First-principles data

When BNbO4 (I41/amd) (+3% shear strain between [110] and [001]) is calculated with PBEsol (remark: doubtful), the CBM effective mass is 6.71 m_0.
When AlBP2 (No. 164) (at 4 gigapascals) is calculated with PBE, the D(E) averaged from about 0.2 eV below to about 0.2 eV above EF is 0.286 states/eV per atom.
We ran PW91 on a two-dimensional crystal of ScSbSe2Te and found that its theoretical minimum direct band gap is 0.642 eV.
When BiSbS3 (C2/m) is calculated with PBE+D3(BJ), the average distance from the S site to its first coordination shell is 2.763 angstrom.
We ran PBEsol on orthorhombic BaTiO3 (under biaxial strain of -1.5% in the (010) plane) and found that its lattice parameter a is 3.895 angstrom, its b is 5.695 angstrom, its c-axis lattice parameter is 5.587 angstrom, its crystallographic density Dx is 6.248 g cm⁻³, its mean nearest-neighbor separation is 2.066 angstrom and its minimum first-shell distance around Ba is 2.720 angstrom. In the lab, BaTiO3 (Amm2) shows a = 3.99, b = 5.669, c = 5.682 Å (diffraction, on the paper's own axes). In the lab, unstrained BaTiO3 (phase not stated) shows a density of 6.02 g/cm³ (with 0.45 wt% Fe2O3).
We ran PET-MAD-S 1.6 (machine-learned potential) on CaMgSi (Pnma) (-2.25% biaxial strain in the (001) plane, other dimensions held) and found that its elastic strain energy is 9.799 meV/atom and its average in-plane stress (tensile positive) is -3.203 GPa.
When CsBaClI2 (No. 47) is calculated with PET-OMAD-S (machine-learned potential), the volume per atom is 48.6 A^3/atom.
When Cd2PI (No. 160) (under biaxial strain of -0.75% in the (0001) plane) is calculated with PBEsol, the volume per atom is 30.4 A^3/atom.
We ran PBEsol on InGa3P2As2 (No. 25) and found that its directional harmonic mean hole mass ⟨1/mh*⟩⁻¹ is 0.110 m_0.
When 2H-SiGe (under biaxial strain of +1% in the (0001) plane) is calculated with GFN1-xTB (tight binding), the softest optical mode frequency at q = 0 (negative if unstable) is 63.22 cm⁻¹.
When Ni8CN (P4/mmm) (spins ferromagnetic) is calculated with PBEsol, the net spin moment is 0.30 μ_B/atom.
We ran GW (G0W0 from PBE) on Al3SbAs2 (No. 119) and found that its theoretical band-gap energy is 1.77 eV.
We ran GLLB-SC on BN (P-6m2) (remark: doubtful) and found that its directional harmonic mean hole mass ⟨1/mh*⟩⁻¹ is 1.496 m_0.
When ScInN2 (No. 123) (uniaxial [110] strain of +1%, laterally clamped) is calculated with LDA (remark: without LO-TO splitting), the highest optical phonon frequency at Γ is 525 cm⁻¹.
We ran GLLB-SC on a two-dimensional crystal of SnSSe (uniaxial strain εxx = +1.2%, x ∥ shortest lattice vector) and found that its directional harmonic mean hole mass ⟨1/mh*⟩⁻¹ is 0.467 m_0.
We ran LDA on beta-Si3N4 and found that its enthalpy of formation is -1.49 eV atom⁻¹. Experimentally, it has a formation enthalpy of -828 kJ/mol, or -1.226 eV/atom (powder, 298.15 K, fluorine combustion calorimetry).
When TiSi2O6 (No. 5) is calculated with MACE-MPA-0 (machine-learned potential), the volume per atom is 15.2 A^3/atom.
When TiCo (No. 187) is calculated with WC, the D(E) averaged from about 0.2 eV below to about 0.2 eV above EF is 1.384 states/eV per atom and the mean Fermi speed is 2.209 10⁵ m/s.
We ran PBEsol on InBi (No. 129) and found that its D(E) averaged from about 0.4 eV below to about 0.4 eV above EF is 0.342 states/eV per atom.
We ran SevenNet-0 (machine-learned potential) on a two-dimensional crystal of Mo3S4Se2 (in-plane εxx = εyy = +1%) (remark: without LO-TO splitting) and found that its highest optical phonon frequency at Γ is 422 cm⁻¹.
When Ba3BPO3 (No. 194) (under biaxial strain of +2% in the (0001) plane) is calculated with PBEsol, the total (electronic + ionic) dielectric constant is 17.9.
When Pb6S5Se (P-3m1) is calculated with PBEsol, the enthalpy of formation is -0.56 eV atom⁻¹.
We ran SevenNet-0 (machine-learned potential) on In3GaSb4 (No. 215) (remark: without LO-TO splitting) and found that its highest optical phonon frequency at Γ is 163 cm⁻¹.
When MoSiC2 (P-4m2) is calculated with PBE, the enthalpy of formation is 0.40 eV atom⁻¹.
We ran PBE on BePdF6 (No. 148) and found that its volume per atom is 10.6 A^3/atom.
When SiC (No. 156) is calculated with SevenNet-0 (machine-learned potential), the enthalpy of formation is -0.28 eV atom⁻¹. In experiments on SiC (cubic, beta, F-43m), the formation enthalpy is -65.3 kJ/mol (298.15 K).
When Cu2WO4 (No. 227) is calculated with PBEsol, the crystallographic density Dx is 7.868 g cm⁻³, the mean nearest-neighbor separation is 1.923 angstrom, the lattice parameter a is 8.586 angstrom and the ⟨dNN⟩ (Cu site, 6-fold coordination) is 2.165 angstrom.
We ran PBE+rVV10L on 1T-SnS2 (uniaxial [11-20] strain of -3%) and found that its theoretical minimum direct band gap is 1.812 eV. Experiment gives unstrained SnS2 (CdI2 type, P-3m1) a smallest direct gap of 2.88 eV (single crystal, forbidden direct transitions, optical absorption).
When Mg3P2 (No. 164) is calculated with WC (remark: without LO-TO splitting), the highest optical phonon frequency at Γ is 337 cm⁻¹.
We ran PBEsol on BaMoS3 (No. 194) (+1.6% biaxial strain parallel to (11-20), zero out-of-plane strain) and found that its net spin moment is 0.26 μ_B/atom.
When Pb3HfSn2O9 (No. 123) is calculated with PBEsol, the theoretical band-gap energy is 1.57 eV.
When WSTe (No. 160) (under +1.5% shear between [0001] and [1-100]) is calculated with r²SCAN, the theoretical band-gap energy is 0.62 eV.